Calculated properties

Task: estimate the DFT-LDA result for AlBNAs (space group P-6m2) (+1% biaxial strain in the (0001) plane, other dimensions held).
Answer: calculated energy band gap 0.58 eV

Q: What does DFT (PBE) give for In2Ga2PSbAs2 (space group C2) (at 4 GPa)?
A: The calculated energy band gap is 0.20 eV.

Q: What does DFT (PBEsol) give for a nanosheet of ReSSe (on the lattice of WSSe)?
A: The calculated energy band gap is 0.00 eV.

Task: estimate the HSE06@PBE result for CaSnO3 (space group R-3) (+0.5% uniaxial strain along [0001]).
Answer: calculated energy band gap 4.73 eV
In the lab, unstrained CaSnO3 (R-3) shows a band gap of 4.4 eV (powder, optical absorption).

Q: What does DFT (PBEsol) give for GaAl4As4P (space group R3m)?
A: The calculated energy band gap is 1.24 eV.

Q: What does DFT (PBEsol) give for Ta2Nb2Si3Ge (space group Pm) (-0.75% biaxial strain in the (001) plane)?
A: The calculated energy band gap is 0.00 eV.

Task: estimate the LAK result for AlGaSnO5 (space group P2/m).
Answer: calculated energy band gap 2.94 eV

Task: estimate the DFT (PBE) result for TaO2Cl (space group P42/mmc) (at 4.5 GPa).
Answer: calculated energy band gap 0.57 eV